Crystal & Space group & System & Method & Remark & Result & experiment \\
\hline
orthorhombic indium(II) sulfide(010) surface & Pnnm, orthorhombic & 10.7 Å film & HSE06 & doubtful: the k-mesh, or the interpolation on it, may be too coarse & work function φ 4.2 eV & - \\
Ge5SiN8 & I-4 & neutral Ge vacancy (site 1 of 2), 28-atom cell, from the pure elements & PBEsol & - & formation energy 8.3 eV & - \\
InScN$_{2}$(10$\bar{1}$0) surface & R$\bar{3}$m, rhombohedral & 3.8 Å film & vdW-DF-C09 & doubtful: it includes the strain energy of another functional's geometry & surface formation energy 2.0 J m-2 & - \\
Sn$_{2}$PbZn$_{3}$As$_{3}$P$_{3}$ & Pmm2, orthorhombic & - & PBE & - & DOS within ~0.4 eV of E$_{F}$ 0.064 states/eV per atom; ΔE$_{mix}$ vs. P$\bar{4}$m2 Zn$_{3}$PbSn$_{2}$P$_{6}$ and P$\bar{4}$m2 Zn$_{3}$PbSn$_{2}$As$_{6}$ 7.348 meV atom⁻¹ & - \\
Fe$_{2}$BaSe$_{3}$(001) surface & Pnma, orthorhombic & 4.5 Å film & SevenNet-0 (machine-learned potential) & not the ground state & surface formation energy 0.4 J m-2 & - \\
ZnAs & Pbca & (010) surface, 11.0 Å film & vdW-DF2 & - & ionization energy 5.0 eV & - \\
CaF2-type cobalt disilicide & - & neutral Si monovacancy, 48-atom cell & PBE & - & average outward relaxation of the first-neighbor shell around the defect -0.123 Å; maximum host-atom displacement Δr$_{max}$ 0.123 Å & - \\
AlAgSSe & Cc, monoclinic & - & PET-OMAD-S+D3(BJ) (machine-learned potential) & - & K$_{0}$ 57 GPa & - \\
lithium nitride hydride (Li$_{4}$NH) & I4$_{1}$/a, tetragonal & (001) surface, 4.9 Å film & CHGNet 0.3.0 (machine-learned potential) & - & surface formation energy 0.5 J m-2 & - \\
WNbCN & Pmm2, orthorhombic & Hf replacing W, under -4.5% of biaxial strain in the (010) plane (on the ordered crystal's own axes), 1 in 8 & r2SCAN & - & substitutional energy -0.8 eV & - \\
CoMnBe$_{2}$ & Fm$\bar{3}$m, cubic & Ru replacing Co, 1 in 8 & LDA & - & DOS within ~0.4 eV of E$_{F}$ 0.512 states/eV per atom; spin polarization P close to the Fermi level -25.71 %; net magnetic moment of the simulation cell (spin only) 24.06 μ_B; maximum spin magnetic moment on a single atom 2.445 μ_B & - \\
PdCo & R$\bar{3}$m, rhombohedral & neutral Pd monovacancy, 32-atom cell & PBE & - & average outward relaxation of the first-neighbor shell around the defect -0.061 Å; maximum host-atom displacement Δr$_{max}$ 0.071 Å & - \\
NdMn$_{6}$Si$_{6}$ & P6/mmm & - & MACE-MPA-0 (machine-learned potential) & - & K$_{0}$ 125 GPa & - \\
graphite (C) & P63/mmc & - & LDA & - & V/N 9 Å3/atom & volume = 8.82 Å³/atom (diffraction) \\
CdMgZn2Te4 & Pm & - & PBEsol & - & polycrystalline longitudinal sound velocity 3.516 km s⁻¹; speed of sound (shear waves, polycrystal) 1.772 km s⁻¹; Debye temperature Θ$_{D}$ from the average sound velocity 188.8 K & - \\
yttrium orthotantalate (YTaO$_{4}$) & P2$_{1}$, monoclinic & (001) surface, 10.8 Å film & r2SCAN & - & ionization energy 3.7 eV & - \\
cubic barium metatitanate & - & - & PBEsol+U & - & V/N 13 Å3/atom & volume = 12.87 Å³/atom (diffraction) \\
ZrHf$_{3}$C$_{2}$N$_{2}$ & I4/mmm, tetragonal & O replacing N, 1 in 8 & PBEsol & - & DOS within ~0.4 eV of E$_{F}$ 0.222 states/eV per atom & - \\
cadmium monoxide (CdO) & Fm$\bar{3}$m, cubic & (001) surface, 9.4 Å film & HSE06 & - & calculated bandgap 1.0 eV & bulk CdO (Fm-3m): optical gap = 2.5 eV \\
NbTaLu$_{2}$O$_{8}$ & P2, monoclinic & - & PBEsol & - & enthalpy of formation -3.3 eV per atom & - \\
GaIn$_{2}$As$_{2}$Sb(11$\bar{2}$0) surface & P3m1, trigonal & 8.6 Å film & WC & - & ionization energy 4.8 eV & - \\
Tl$_{3}$Br$_{2}$I(11$\bar{2}$0) surface & P$\bar{6}$m2, hexagonal & 4.5 Å film & HSE03 & - & calculated smallest direct gap 3.426 eV & - \\
Zn$_{3}$Hg$_{2}$Cd$_{4}$Mg$_{3}$S$_{12}$ & P31m, trigonal & - & PBEsol & - & D$_{calc}$ 4.547 g cm⁻³; ⟨d$_{NN}$⟩ 2.423 Å; lattice parameter a 6.939 Å; lattice constant c 13.18 Å; Cd–neighbour distance averaged over the 4 closest atoms 2.503 Å; Hg–neighbour distance averaged over the 4 closest atoms 2.526 Å & - \\
Al3InSb3N & R3m & - & MS2 & - & calculated bandgap 0.0 eV & - \\